Computed values

| formula | space group | case | theory | remark | result | measured |
|---|---|---|---|---|---|---|
| Ni<sub>7</sub>Co | Fm-3m, #225 | - | EAM (force field) | without LO-TO splitting | highest optical phonon frequency at Γ 322 cm⁻¹ | - |
| ScNiCuZn | F-43m | - | GGA-PBEsol | - | lowest optical phonon frequency at Γ (imaginary shown as negative) 120.1 cm⁻¹; λ 0.600; mean free path l<sub>e</sub> of conduction electrons at 300 K 3.936 nm | - |
| platinous sulfide (PtS) | P4<sub>2</sub>/mmc, #131 | under uniaxial strain of +1% in the [100] direction | GGA-PBEsol | - | V/N 18.4 Å^3/atom | unstrained PtS (P42/mmc): volume 18.36 Å³/atom (diffraction) |
| V<sub>2</sub>Nb<sub>2</sub>Ta | Cmcm, #63 | - | r²SCAN | - | electronic density of states near the Fermi level (within about 0.4 eV) 1.496 states/eV per atom; highest Γ-point phonon frequency of the simulation cell 238.7 cm⁻¹; mixing energy relative to Ta<sub>3</sub>V<sub>2</sub> and Nb<sub>3</sub>V<sub>2</sub> in the I4/mmm structure 6.742 meV per atom | - |
| TiTa<sub>4</sub>N<sub>5</sub> | P-6m2, #187 | - | DFT-LDA | - | V/N 10.3 Å^3/atom | - |
| Sn<sub>2</sub>CuTi<sub>6</sub> | P-62m, #189 | - | r2SCAN+SOC | - | V/N 17.7 Å^3/atom | - |
| calcium metaniobate (CaNb<sub>2</sub>O<sub>6</sub>) | C2/m, #12 | - | MACE-MPA-0 (machine-learned potential) | - | V/N 14.4 Å^3/atom | CaNb2O6 (Pbcn): volume 12.41 Å³/atom (diffraction) |
| GaV<sub>4</sub>C<sub>2</sub>P | P-6m2, #187 | - | GGA-PBEsol | - | E<sub>f</sub> -0.71 eV atom⁻¹ | - |
| 3R-CuLaO<sub>2</sub> | - | - | WC | - | lowest optical phonon frequency at Γ (imaginary shown as negative) 114.5 cm⁻¹ | - |
| InPdHf | Cmcm, #63 | - | GGA-PBEsol | without LO-TO splitting | highest optical phonon frequency at Γ 168 cm⁻¹ | - |
| GaBa | Imma, #74 | - | DFT-LDA | - | calculated band gap 0.00 eV | - |
| Zr2Hf3Ir | R-3m | - | HSE | doubtful: it includes the strain energy of another functional's geometry | E<sub>f</sub> -0.37 eV atom⁻¹ | - |